Relaxed structures from a DFT study of interstitial P in CdTe (F-43m)

They can include metastable forms and reference structures, such as a clean host or a free molecule. Learned potentials proposed many of the starting structures, and made any amorphous part.

A periodic cell (Cd27PTe27, charge +1), relaxed in r2SCAN+rVV10:
55
Lattice="9.7754 0 -9.7754 0 9.7754 -9.7754 9.7754 9.7754 0" pbc="T T T"
Te 14.682 14.718 -17.982
Te 17.913 17.892 -18.02
Te 11.426 11.442 -17.933
Cd 13.273 10.715 -16.062
Te 11.43 7.846 -14.794
Te 8.187 11.344 -14.764
Te 11.388 14.726 -14.688
Te 14.669 17.921 -14.708
Te 18.045 14.787 -14.618
Te 15.008 11.955 -14.363
Cd 9.853 9.759 -13.178
Cd 6.541 12.892 -13.07
Cd 6.538 6.604 -13.046
Cd 12.992 13.296 -12.897
Te 14.611 8.113 -11.533
Te 11.449 11.363 -11.53
Te 8.111 14.601 -11.489
Te 11.354 17.893 -11.46
Te 11.35 4.819 -11.379
Te 8.162 8.239 -11.429
Te 4.831 11.345 -11.43
Te 17.945 11.342 -11.421
Te 14.743 14.792 -11.313
Cd 13.037 9.75 -9.851
Cd 9.691 12.887 -9.924
Cd 9.764 6.567 -9.823
Cd 0.044 9.767 -9.781
Cd 6.428 9.784 -9.755
Cd 16.313 12.989 -9.824
Cd 12.829 16.188 -9.828
Te 8.198 4.832 -8.237
Te 11.402 8.155 -8.199
Te 14.677 11.341 -8.23
Te 8.082 11.373 -8.156
Te 11.355 14.431 -8.249
Te 4.778 7.896 -8.133
Cd 9.744 16.158 -6.78
Cd 13.034 6.551 -6.564
Cd 9.743 9.741 -6.567
Cd 16.3 9.742 -6.588
Cd 13.033 12.908 -6.566
Cd 6.699 13.289 -6.604
Cd 9.797 3.306 -6.527
Cd 6.555 6.304 -6.536
P 4.047 8.338 -5.723
Te 8.056 8.114 -4.99
Te 4.896 4.692 -4.925
Te 11.361 11.342 -4.929
Cd 9.681 6.543 -3.317
Cd 13.002 9.738 -3.312
Cd 6.494 9.77 -3.326
Cd 9.772 12.982 -3.282
Cd 3.295 6.282 -3.232
Cd 6.506 6.535 -0.134
Cd 3.297 3.287 -0.018

A periodic cell (Cd27PTe27, atomic moments summing to 0.6 μB), relaxed in r2SCAN+rVV10:
55
Lattice="9.7754 0 -9.7754 0 9.7754 -9.7754 9.7754 9.7754 0" pbc="T T T"
Te 11.453 11.367 -17.926
Te 14.732 14.655 -17.916
Te 17.929 17.969 -17.942
Cd 9.795 12.99 -16.302
Cd 13.074 16.259 -16.276
Cd 9.662 6.685 -16.202
Te 8.095 11.374 -14.716
Te 14.731 11.377 -14.656
Te 11.46 14.578 -14.68
Te 14.675 17.914 -14.659
Te 11.434 8.179 -14.639
Te 17.929 14.678 -14.638
Cd 9.71 9.769 -13.066
Cd 9.843 16.244 -13.066
Cd 9.832 3.348 -13.022
Cd 13.022 6.542 -13.012
Cd 6.562 13.001 -12.996
Cd 13.082 12.992 -12.996
Cd 16.271 16.278 -13.009
Cd 3.322 9.722 -12.945
Te 18.14 11.279 -11.554
Te 14.797 8.048 -11.491
Te 11.406 11.299 -11.452
Te 11.457 4.893 -11.355
Te 8.161 8.103 -11.395
Te 4.933 11.377 -11.363
Te 8.23 14.606 -11.414
Te 14.767 14.567 -11.38
Te 11.496 17.786 -11.392
Cd 13.18 9.666 -9.86
Cd 16.494 12.81 -9.905
Cd 0.12 9.699 -9.795
Cd 9.884 13.016 -9.757
Cd 6.631 16.256 -9.772
Cd 3.339 6.407 -9.725
Cd 9.793 6.516 -9.731
Cd 6.574 9.752 -9.745
Cd 3.314 13.032 -9.742
P 15.357 10.789 -8.731
Te 13.501 12.356 -8.466
Te 8.153 4.779 -8.196
Te 11.5 8.131 -8.164
Te 4.922 8.107 -8.137
Te 8.206 11.391 -8.143
Te 11.249 14.836 -8.057
Cd 6.545 6.44 -6.573
Cd 9.831 9.745 -6.555
Cd 16.162 9.82 -6.561
Cd 3.317 9.777 -6.506
Cd 6.577 13.029 -6.505
Cd 2.898 3.517 -6.014
Te 8.217 8.038 -4.968
Te 4.943 4.913 -4.801
Te 11.342 11.276 -4.732
Cd 6.628 9.722 -3.341

A periodic cell (Cd27PTe27, charge -1), relaxed in r2SCAN+rVV10 with forces of up to 0.16 eV/Å left:
55
Lattice="9.7754 0 -9.7754 0 9.7754 -9.7754 9.7754 9.7754 0" pbc="T T T"
Te 14.804 14.674 -17.991
Te 11.533 11.522 -17.895
Te 17.706 18.002 -17.71
Cd 13.111 16.2 -16.326
Cd 16.051 19.476 -16.05
Te 14.761 11.275 -14.764
Te 11.494 14.457 -14.8
Te 17.997 14.677 -14.809
Te 11.432 8.106 -14.742
Te 8.119 11.338 -14.683
Te 14.507 17.823 -14.503
Cd 10.075 16.299 -13.184
Cd 9.809 9.747 -13.086
Cd 13.128 12.909 -13.124
Cd 16.338 16.203 -13.111
Cd 6.558 13.017 -13.036
P 12.05 17.428 -12.051
Te 8.243 14.637 -11.566
Te 11.457 4.911 -11.457
Te 8.157 8.097 -11.469
Te 11.454 11.341 -11.452
Te 17.885 11.516 -11.529
Te 14.808 14.458 -11.499
Te 14.736 8.103 -11.432
Te 4.908 11.4 -11.417
Te 10.253 17.591 -10.251
Cd 13.197 16.302 -10.085
Cd 9.855 13.088 -9.853
Cd 9.817 6.537 -9.812
Cd 13.089 9.744 -9.803
Cd 6.56 9.767 -9.816
Cd 6.728 16.318 -9.849
Cd 6.538 3.204 -9.713
Cd 9.529 0.501 -9.529
Te 4.925 8.071 -8.253
Te 11.568 14.644 -8.254
Te 8.182 4.877 -8.181
Te 11.47 8.096 -8.154
Te 8.239 11.386 -8.235
Te 14.679 11.338 -8.118
Cd 9.854 16.323 -6.735
Cd 3.295 9.701 -6.619
Cd 9.825 9.768 -6.552
Cd 6.584 12.984 -6.578
Cd 13.031 13.018 -6.562
Cd 9.717 3.204 -6.537
Cd 6.545 6.516 -6.542
Te 4.93 4.838 -4.937
Te 8.253 8.072 -4.925
Te 11.417 11.405 -4.901
Cd 0.037 3.348 -3.341
Cd 3.334 6.528 -3.337
Cd 6.616 9.696 -3.294
Cd 3.071 0.071 -3.066
Cd 3.35 3.348 -0.041

A periodic cell (Cd27PTe27, charge +1), relaxed in r2SCAN+rVV10:
55
Lattice="9.7754 0 -9.7754 0 9.7754 -9.7754 9.7754 9.7754 0" pbc="T T T"
Te 17.89 17.904 -17.951
Te 11.409 11.404 -17.92
Te 14.662 14.644 -17.941
Cd 13.005 9.778 -16.274
Cd 9.777 13.033 -16.288
Cd 19.525 16.296 -16.314
Te 11.377 8.116 -14.69
Te 8.148 11.406 -14.653
Te 14.655 11.383 -14.677
Te 17.926 14.588 -14.728
Te 11.394 14.652 -14.674
Te 14.656 17.863 -14.729
Cd 6.714 6.513 -13.062
Cd 9.8 9.783 -13.059
Cd 12.983 12.983 -13.088
P 13.729 17.001 -12.345
Te 14.621 14.614 -11.454
Te 11.385 4.857 -11.438
Te 14.631 8.115 -11.441
Te 8.199 8.153 -11.399
Te 4.919 11.45 -11.372
Te 11.397 11.384 -11.409
Te 17.887 11.389 -11.431
Te 8.125 14.649 -11.4
Te 11.341 17.866 -11.418
Cd 13.007 3.285 -9.779
Cd 9.8 6.497 -9.786
Cd 16.253 6.516 -9.809
Cd 6.474 9.711 -9.814
Cd 13.027 9.754 -9.807
Cd 9.726 12.987 -9.804
Cd 9.722 0.07 -9.72
Cd 6.576 3.254 -9.722
Cd 3.226 6.508 -9.588
Te 11.4 8.136 -8.168
Te 8.111 11.344 -8.182
Te 14.641 11.391 -8.178
Te 8.159 4.901 -8.135
Te 4.887 8.142 -8.097
Te 11.338 14.593 -8.14
Cd 6.578 0.075 -6.569
Cd 12.989 6.469 -6.577
Cd 9.737 9.735 -6.553
Cd 6.487 12.987 -6.567
Cd 6.506 6.495 -6.495
Cd 13.02 13.013 -6.525
Te 4.858 4.857 -4.907
Te 8.123 8.131 -4.893
Te 11.364 11.367 -4.931
Cd 6.516 3.291 -3.279
Cd 3.23 6.501 -3.288
Cd 9.715 6.468 -3.302
Cd 6.484 9.754 -3.272
Cd 9.771 13.011 -3.274
Cd 3.282 0.178 -3.241

A periodic cell (Cd27PTe27, charge +2, atomic moments summing to 0.5 μB), relaxed in r2SCAN+rVV10 with forces of up to 0.11 eV/Å left:
55
Lattice="9.7754 0 -9.7754 0 9.7754 -9.7754 9.7754 9.7754 0" pbc="T T T"
Te 18.077 17.845 -18.085
Te 14.648 14.562 -17.958
Te 11.513 11.462 -17.859
Cd 13.044 9.75 -16.194
Te 15.096 17.88 -14.991
Te 11.414 8.066 -14.687
Te 17.949 14.597 -14.694
Te 8.232 11.431 -14.624
Te 14.582 11.504 -14.646
Te 11.649 15.318 -14.212
Cd 6.66 6.529 -13.053
Cd 9.895 9.759 -13.06
Cd 16.178 9.863 -13.025
Cd 13.119 13.138 -12.894
P 12.523 17.132 -12.699
Te 11.424 4.861 -11.453
Te 17.889 11.463 -11.454
Te 14.678 8.112 -11.42
Te 8.225 8.177 -11.436
Te 4.752 11.157 -11.435
Te 11.441 11.434 -11.435
Te 7.899 14.351 -11.322
Te 14.774 14.772 -11.326
Te 10.845 17.414 -10.906
Cd 9.88 6.563 -9.853
Cd 16.248 6.479 -9.767
Cd 6.543 9.725 -9.809
Cd 13.105 9.831 -9.829
Cd 9.771 12.951 -9.757
Cd 9.761 0.299 -9.735
Cd 6.61 3.342 -9.73
Cd 3.313 6.318 -9.468
Te 11.46 8.187 -8.213
Te 14.758 11.412 -8.188
Te 8.195 5.061 -8.13
Te 4.867 8.178 -8.126
Te 8.109 11.329 -8.147
Te 11.382 14.444 -8.031
Cd 6.842 0.108 -6.76
Cd 9.535 3.103 -6.782
Cd 13.2 6.646 -6.691
Cd 9.78 9.726 -6.578
Cd 6.43 6.538 -6.462
Cd 13.073 12.863 -6.458
Cd 6.533 13.008 -6.529
Cd 9.793 16.238 -6.534
Te 4.862 4.81 -4.899
Te 8.034 8.237 -4.904
Te 11.377 11.264 -4.868
Cd 13.381 9.75 -3.757
Cd 6.318 3.063 -3.292
Cd 0.043 3.255 -3.29
Cd 3.293 6.502 -3.272
Cd 9.107 6.42 -3.162
Cd 3.284 3.246 -0.119

A periodic cell (Cd64PTe64, charge +1), relaxed in r2SCAN+rVV10:
129
Lattice="-13.0339 0 13.0339 0 13.0339 13.0339 -13.0339 13.0339 0" pbc="T T T"
Cd -3.264 0.046 3.283
Cd -6.499 3.28 3.296
Cd -9.716 6.497 3.275
Cd -12.897 9.76 3.328
Te -4.857 4.893 4.913
Te -8.1 8.133 4.901
Te -11.339 11.433 4.924
Te -14.63 14.677 4.895
Cd -6.497 0.083 6.543
Cd -9.786 3.282 6.514
Cd -9.776 9.719 6.508
Cd -3.256 9.746 6.496
Cd -16.274 9.78 6.527
Cd -13.009 13.043 6.526
Cd -16.229 16.328 6.538
Cd -13.036 19.533 6.545
Cd -6.479 6.515 6.553
Te -8.159 4.908 8.148
Te -11.474 8.146 8.108
Te -14.665 11.432 8.139
Te -8.214 11.441 8.093
Te -11.401 14.691 8.145
Te -4.884 8.185 8.191
Te -17.893 14.724 8.159
Te -14.691 17.986 8.206
Cd -9.693 0.05 9.729
Cd -9.88 6.489 9.728
Cd -6.69 9.75 9.683
Cd -6.477 3.338 9.776
Cd -16.275 6.521 9.777
Cd -19.523 9.792 9.761
Cd -13.051 9.796 9.769
Cd -9.806 13.047 9.778
Cd -16.29 13.062 9.777
Cd -13.036 16.328 9.757
Cd -3.201 12.866 9.88
Cd -16.27 19.709 9.914
Te -14.046 20.983 11.117
Te -11.456 4.848 11.388
Te -14.651 8.149 11.404
Te -8.262 8.126 11.366
Te -17.902 11.414 11.397
Te -11.44 11.436 11.399
Te -8.072 14.601 11.374
Te -21.121 14.698 11.38
Te -14.654 14.694 11.394
Te -11.233 17.8 11.357
Te -17.915 17.998 11.448
Te -5.112 11.285 11.522
P -4.462 8.944 12.335
Cd -9.794 3.226 12.975
Cd -16.273 3.265 13.027
Cd -6.752 6.398 12.993
Cd -19.524 6.512 13.035
Cd -13.042 6.503 13.032
Cd -22.744 9.768 13.017
Cd -16.285 9.776 13.028
Cd -9.857 9.757 13.004
Cd -19.53 13.044 13.02
Cd -25.927 13.097 13.007
Cd -13.055 13.063 13.042
Cd -9.664 16.199 13.047
Cd -16.294 16.302 13.016
Cd -15.19 22.69 12.967
Cd -12.763 19.387 13.064
Cd -6.61 13.07 13.209
Te -14.677 18.008 14.598
Te -18.285 21.263 14.639
Te -14.657 4.876 14.671
Te -17.903 8.144 14.661
Te -11.427 8.135 14.674
Te -21.142 11.408 14.655
Te -14.654 11.401 14.657
Te -8.336 11.462 14.686
Te -24.377 14.682 14.699
Te -17.898 14.667 14.651
Te -11.457 14.736 14.651
Te -4.872 14.683 14.679
Te -21.264 17.827 14.708
Te -8.11 17.904 14.66
Te -11.32 21.181 14.675
Te -14.453 24.559 14.779
Cd -16.333 19.685 16.151
Cd -16.285 6.517 16.294
Cd -9.799 6.517 16.295
Cd -19.531 9.771 16.289
Cd -13.039 9.781 16.299
Cd -22.745 13.031 16.3
Cd -16.281 13.028 16.277
Cd -9.903 13.138 16.345
Cd -26.039 16.308 16.296
Cd -19.517 16.28 16.296
Cd -13.088 16.379 16.278
Cd -6.671 10.038 16.393
Te -17.849 17.951 17.842
Te -14.643 8.128 17.926
Te -17.898 11.399 17.916
Te -11.421 11.402 17.944
Te -21.13 14.663 17.939
Te -14.654 14.672 17.893
Te -8.157 14.683 17.922
Te -24.428 17.92 17.947
Te -11.409 17.943 17.91
Te -21.102 21.14 17.865
Te -14.688 21.216 17.857
Te -17.897 24.496 17.955
Cd -9.653 9.8 19.443
Cd -16.31 16.247 19.547
Cd -22.781 16.287 19.547
Cd -19.477 19.522 19.531
Cd -13.094 19.545 19.502
Cd -19.517 13.019 19.555
Cd -13.052 13.055 19.553
Te -24.239 21.123 21.028
Te -21.134 24.45 21.145
Te -14.628 11.35 21.178
Te -17.847 14.543 21.25
Te -11.399 14.663 21.169
Te -21.093 17.879 21.152
Te -14.689 17.905 21.158
Te -17.9 21.181 21.173
Cd -25.723 22.902 22.572
Cd -19.477 16.256 22.792
Cd -13.077 16.254 22.78
Cd -22.718 19.521 22.783
Te -17.9 17.915 24.435
Te -21.132 21.172 24.42
Te -24.324 24.48 24.418
Te -14.665 14.611 24.465

A periodic cell (Cd64PTe64, charge +3), relaxed in r2SCAN+rVV10:
129
Lattice="-13.0339 0 13.0339 0 13.0339 13.0339 -13.0339 13.0339 0" pbc="T T T"
Cd -0.144 0.175 0.17
Cd -9.807 9.827 0.249
Cd -6.241 6.259 0.274
Cd -3.254 0.037 3.264
Cd -6.513 3.264 3.277
Cd -9.775 6.54 3.323
Cd -13.036 9.794 3.316
Cd -6.533 9.79 3.322
Cd -9.784 13.047 3.313
Te -4.88 4.905 4.889
Te -8.146 8.158 4.919
Te -11.4 11.412 4.912
Te -14.655 14.686 4.899
Cd -6.34 0.174 6.381
Cd -0.16 6.366 6.359
Cd -9.764 3.319 6.523
Cd -3.241 3.293 6.52
Cd -13.023 6.529 6.528
Cd -6.503 6.525 6.526
Cd -16.235 9.793 6.515
Cd -9.777 9.787 6.548
Cd -3.308 9.791 6.534
Cd -13.032 13.048 6.52
Cd -6.522 13.036 6.529
Cd -9.772 16.252 6.528
Te -8.143 4.917 8.153
Te -11.401 8.15 8.151
Te -4.901 8.163 8.16
Te -14.64 11.412 8.151
Te -8.142 11.415 8.15
Te -17.896 14.698 8.197
Te -11.397 14.658 8.155
Te -14.655 17.938 8.209
Cd -19.301 9.825 9.747
Cd -9.771 0.231 9.779
Cd -13.026 3.321 9.783
Cd -6.515 3.323 9.777
Cd -16.23 6.543 9.773
Cd -9.77 6.546 9.782
Cd -3.305 6.54 9.788
Cd -13.004 9.787 9.775
Cd -6.538 9.789 9.786
Cd -0.216 9.813 9.802
Cd -16.232 13.047 9.774
Cd -9.775 13.02 9.778
Cd -3.305 13.036 9.78
Cd -6.528 16.241 9.779
Cd -13.018 16.252 9.787
Cd -9.792 19.317 9.759
Te -11.399 4.917 11.408
Te -14.634 8.158 11.405
Te -8.141 8.152 11.411
Te -11.401 11.414 11.411
Te -4.901 11.413 11.408
Te -17.875 11.464 11.447
Te -8.143 14.645 11.407
Te -21.144 14.723 11.441
Te -14.654 14.672 11.427
Te -17.916 17.932 11.424
Te -11.434 17.894 11.459
Te -14.7 21.167 11.451
Cd -16.277 3.263 13.029
Cd -9.777 3.321 13.036
Cd -13.029 6.523 13.047
Cd -6.518 6.533 13.034
Cd -16.228 9.79 13.021
Cd -9.767 9.787 13.015
Cd -3.305 9.797 13.045
Cd -13.019 13.036 13.035
Cd -6.502 13.046 13.048
Cd -9.765 16.239 13.03
Cd -16.288 16.3 13.04
Cd -19.532 13.079 13.053
Cd -13.058 19.549 13.062
Te -8.143 11.414 14.65
Te -14.668 4.902 14.668
Te -17.905 8.219 14.681
Te -11.396 8.163 14.65
Te -14.658 11.429 14.669
Te -21.139 11.464 14.709
Te -24.396 14.698 14.686
Te -17.91 14.683 14.677
Te -11.409 14.67 14.671
Te -4.884 14.689 14.665
Te -21.162 17.931 14.669
Te -14.667 17.919 14.675
Te -8.196 17.917 14.686
Te -17.916 21.178 14.671
Te -11.441 21.157 14.713
Te -14.668 24.42 14.681
Cd -9.766 6.539 16.244
Cd -13.016 9.793 16.248
Cd -6.508 9.797 16.248
Cd -13.038 3.292 16.309
Cd -16.277 6.542 16.308
Cd -16.291 13.047 16.295
Cd -9.764 13.038 16.253
Cd -19.548 16.299 16.297
Cd -13.034 16.298 16.294
Cd -16.29 19.552 16.294
Te -14.655 8.216 17.932
Te -17.918 11.43 17.926
Te -11.435 11.455 17.895
Te -21.165 14.67 17.927
Te -14.67 14.681 17.916
Te -8.178 14.672 17.93
Te -24.383 17.939 17.927
Te -17.912 17.919 17.916
Te -11.415 17.926 17.924
Te -21.139 21.166 17.884
Te -14.661 21.171 17.924
Te -17.904 24.419 17.917
Cd -9.753 9.807 19.343
Cd -13.046 13.077 19.538
Cd -16.293 16.299 19.549
Cd -19.526 19.55 19.523
Te -14.694 11.454 21.145
Te -21.132 17.895 21.144
Te -17.875 21.158 21.14
Te -17.919 14.671 21.171
Te -11.432 14.722 21.15
Te -14.662 17.926 21.169
Te -21.216 24.42 21.231
Te -24.373 21.272 21.257
P -22.801 22.825 22.819
Te -21.288 21.312 24.332
Te -14.66 14.673 24.397
Te -17.902 17.917 24.382
Te -24.389 24.422 24.402

A periodic cell (Cd64PTe64, atomic moments summing to 0.5 μB), relaxed in r2SCAN+rVV10:
129
Lattice="-13.0339 0 13.0339 0 13.0339 13.0339 -13.0339 13.0339 0" pbc="T T T"
Cd -3.343 3.346 0.05
Cd -6.466 6.452 0.064
Cd -0.367 0.519 0.345
Cd -9.802 12.986 3.225
Cd -6.563 3.276 3.303
Cd -0.044 3.339 3.34
Cd -9.795 6.517 3.278
Cd -3.288 6.546 3.292
Cd -3.455 0.112 3.457
Te -4.904 4.896 4.908
Te -8.152 8.16 4.882
Te -11.428 11.405 4.879
Te -14.688 14.706 4.941
Cd -6.538 0.021 6.546
Cd -6.524 6.547 6.523
Cd -0.054 6.463 6.473
Cd -13.034 6.558 6.49
Cd -16.254 9.767 6.494
Cd -9.774 9.794 6.509
Cd -13.045 13.038 6.518
Cd -9.757 16.243 6.488
Cd -9.795 3.268 6.557
Cd -3.295 3.282 6.566
Te -11.411 8.172 8.14
Te -14.674 11.413 8.147
Te -8.139 11.418 8.14
Te -11.403 14.659 8.142
Te -8.153 4.914 8.154
Te -4.883 8.16 8.152
Te -17.947 14.676 8.176
Te -14.676 17.921 8.172
Cd -9.736 19.477 9.741
Cd -13.033 3.339 9.76
Cd -6.558 3.267 9.796
Cd -16.291 6.534 9.767
Cd -3.287 6.509 9.793
Cd -9.777 6.556 9.777
Cd -13.041 9.79 9.78
Cd -6.509 9.794 9.776
Cd -16.308 13.036 9.784
Cd -9.774 13.033 9.777
Cd -3.235 12.99 9.795
Cd -6.489 16.245 9.757
Cd -13.027 16.288 9.779
Te -11.417 4.942 11.416
Te -14.673 8.159 11.406
Te -8.14 8.171 11.412
Te -17.938 11.4 11.399
Te -11.407 11.412 11.41
Te -4.878 11.405 11.43
Te -21.228 14.671 11.423
Te -14.663 14.659 11.403
Te -8.138 14.659 11.406
Te -17.94 17.914 11.418
Te -11.399 17.921 11.403
Te -14.656 21.182 11.358
Te -12.473 24.145 12.448
Cd -9.763 3.337 13.032
Cd -6.494 6.556 13.037
Cd -16.304 9.786 13.034
Cd -9.778 9.79 13.043
Cd -19.563 13.043 13.026
Cd -13.038 13.036 13.044
Cd -6.516 13.037 13.048
Cd -16.28 16.3 13.034
Cd -9.776 16.287 13.03
Cd -13.021 19.59 13.019
Cd -16.21 22.857 13.042
Cd -13.059 6.546 13.059
Te -21.235 11.376 14.582
Te -14.645 17.938 14.647
Te -17.876 21.207 14.641
Te -11.355 21.189 14.643
Te -14.69 4.922 14.694
Te -17.929 8.162 14.675
Te -11.405 8.159 14.675
Te -14.664 11.401 14.668
Te -8.145 11.413 14.676
Te -17.916 14.66 14.652
Te -11.399 14.66 14.668
Te -4.938 14.705 14.691
Te -8.17 17.916 14.684
Te -21.151 17.961 14.671
Te -24.405 14.815 14.77
Te -14.877 24.562 14.876
Cd -13.036 22.86 16.203
Cd -9.769 6.535 16.296
Cd -19.587 9.805 16.266
Cd -13.029 9.786 16.308
Cd -6.5 9.766 16.262
Cd -16.296 13.032 16.294
Cd -9.781 13.035 16.311
Cd -19.541 16.292 16.282
Cd -13.033 16.303 16.283
Cd -16.283 19.556 16.281
Te -14.673 8.164 17.933
Te -17.919 11.389 17.917
Te -11.397 11.401 17.943
Te -21.175 14.626 17.871
Te -14.653 14.661 17.915
Te -24.406 17.932 17.94
Te -17.905 17.919 17.902
Te -11.412 17.918 17.937
Te -21.15 21.18 17.905
Te -14.636 21.207 17.867
Te -8.174 14.67 17.954
Te -17.995 24.405 17.995
Cd -19.54 13.04 19.532
Cd -16.284 16.293 19.538
Cd -19.537 19.54 19.538
Cd -22.753 22.819 19.549
Cd -16.268 9.807 19.588
Cd -13.028 13.045 19.561
Te -21.14 17.857 21.138
Te -14.67 17.961 21.146
Te -24.361 21.041 21.05
Te -17.896 21.178 21.144
Te -14.585 11.381 21.236
Te -17.879 14.627 21.169
Te -11.423 14.672 21.225
Te -21.17 24.465 21.177
Cd -25.914 22.675 22.704
Cd -19.538 22.812 22.753
Cd -22.893 26.052 22.889
P -23.773 23.869 23.791
Te -14.786 14.827 24.394
Te -17.937 17.933 24.403
Te -21.031 21.025 24.36
Cd -22.688 22.664 25.901

A periodic cell (Cd64PTe64, charge +2, atomic moments summing to 0.5 μB), relaxed in r2SCAN+rVV10:
129
Lattice="-13.0339 0 13.0339 0 13.0339 13.0339 -13.0339 13.0339 0" pbc="T T T"
Cd -3.269 3.269 -0.002
Cd -0.064 0.121 0.108
Cd -6.409 6.49 0.105
Cd -9.864 9.722 0.332
Cd -6.514 3.27 3.245
Cd -3.264 0.012 3.251
Cd -0.01 3.269 3.265
Cd -9.762 6.496 3.298
Cd -3.244 6.504 3.27
Cd -13.062 9.791 3.297
Cd -6.499 9.77 3.326
Cd -9.781 13.044 3.312
Te -4.897 4.887 4.885
Te -8.153 8.143 4.9
Te -11.409 11.395 4.896
Te -14.665 14.655 4.884
Cd -6.399 0.128 6.45
Cd -9.763 3.305 6.487
Cd -3.245 3.272 6.505
Cd -13.033 6.522 6.516
Cd -6.514 6.518 6.521
Cd -0.031 6.49 6.484
Cd -16.251 9.792 6.486
Cd -9.779 9.775 6.53
Cd -3.263 9.765 6.526
Cd -13.032 13.037 6.517
Cd -6.525 13.029 6.529
Cd -9.79 16.282 6.514
Te -8.156 4.897 8.143
Te -11.409 8.141 8.14
Te -4.898 8.149 8.148
Te -14.653 11.395 8.14
Te -8.151 11.401 8.145
Te -11.404 14.654 8.144
Te -17.894 14.69 8.188
Te -14.665 17.922 8.153
Cd -9.849 0.342 9.703
Cd -19.208 9.723 9.687
Cd -0.032 9.736 9.733
Cd -9.838 19.513 9.708
Cd -13.059 3.303 9.783
Cd -6.505 3.316 9.769
Cd -16.251 6.496 9.785
Cd -9.778 6.532 9.772
Cd -3.267 6.523 9.763
Cd -13.017 9.775 9.769
Cd -6.529 9.774 9.771
Cd -16.233 13.045 9.769
Cd -9.778 13.024 9.769
Cd -3.289 13.027 9.769
Cd -13.031 16.283 9.76
Cd -6.532 16.273 9.772
Te -11.405 4.896 11.392
Te -14.646 8.14 11.393
Te -8.15 8.147 11.398
Te -17.856 11.412 11.42
Te -11.403 11.401 11.397
Te -4.902 11.404 11.398
Te -21.165 14.716 11.416
Te -14.645 14.67 11.412
Te -8.151 14.653 11.397
Te -17.914 17.938 11.412
Te -11.4 17.913 11.397
Te -14.674 21.19 11.4
Cd -9.78 3.313 13.043
Cd -13.027 6.517 13.035
Cd -6.525 6.528 13.024
Cd -16.22 9.767 13.049
Cd -9.778 9.774 13.02
Cd -3.288 9.775 13.017
Cd -19.59 12.986 12.992
Cd -13.018 13.03 13.025
Cd -6.522 13.033 13.026
Cd -16.322 16.262 13.022
Cd -9.775 16.273 13.016
Cd -13.103 19.485 12.981
Te -8.15 11.404 14.647
Te -17.962 14.622 14.622
Te -8.162 17.937 14.641
Te -14.664 24.424 14.647
Te -14.664 4.888 14.651
Te -11.402 8.148 14.651
Te -17.891 8.193 14.691
Te -21.164 11.411 14.722
Te -14.638 11.417 14.673
Te -24.397 14.686 14.685
Te -11.402 14.668 14.656
Te -4.896 14.665 14.652
Te -21.172 17.937 14.667
Te -14.697 17.889 14.653
Te -11.523 21.066 14.73
Te -17.925 21.181 14.655
Cd -9.787 6.521 16.28
Cd -13.023 9.765 16.287
Cd -6.53 9.774 16.26
Cd -16.32 13.025 16.262
Cd -9.778 13.027 16.26
Cd -19.561 16.263 16.261
Cd -13.049 16.28 16.273
Cd -16.31 19.537 16.273
Te -14.665 8.157 17.917
Te -17.909 11.417 17.944
Te -11.393 11.407 17.912
Te -21.171 14.668 17.935
Te -14.696 14.659 17.886
Te -8.163 14.66 17.915
Te -24.433 17.921 17.915
Te -17.93 17.889 17.886
Te -11.432 17.915 17.908
Te -21.183 21.188 17.906
Te -14.675 21.155 17.907
Te -17.935 24.424 17.919
Cd -9.816 9.733 19.515
Cd -13.103 12.986 19.48
Cd -16.309 16.279 19.534
Cd -19.603 19.485 19.478
Te -11.52 14.735 21.06
Te -17.852 21.066 21.058
Te -14.672 11.407 21.19
Te -17.929 14.667 21.179
Te -21.186 17.911 21.18
Te -14.674 17.914 21.151
Te -24.466 21.17 21.151
Te -21.213 24.41 21.234
P -21.859 23.741 23.748
Te -14.668 14.66 24.416
Te -17.942 17.937 24.419
Te -21.228 21.244 24.384
Te -24.382 24.412 24.402
